Calculated properties

Measurements on ZnS (P63mc) find a volume of 19.81 Å³/atom (diffraction).
Q: What does SevenNet-0 (machine-learned potential) give for hexagonal zinc(II) sulfide?
A: The volume is 20.3 Å³ per atom.

Q: What does RPBE give for a neutral aluminum vacancy (V_Al) in InAlO₃ (R32) (40-atom supercell, referenced to the pure elements) (remark: doubtful: it includes the strain energy of another functional's geometry)?
A: The defect formation energy is 11.08 eV.

Q: What does r2SCAN give for antimony-site tellurium (Te_Sb) in In₂AlAs₂Sb (P3m1) (ε_biaxial = -1.6%, strain plane (0001) in the ordered-cell basis, doping level 1/4)?
A: The calculated gap between filled and empty levels is 0.000 eV.

Q: What does PBE give for PtCuAl4 (I422)?
A: The density of states within about 0.2 eV of the Fermi level is 0.388 states/eV per atom.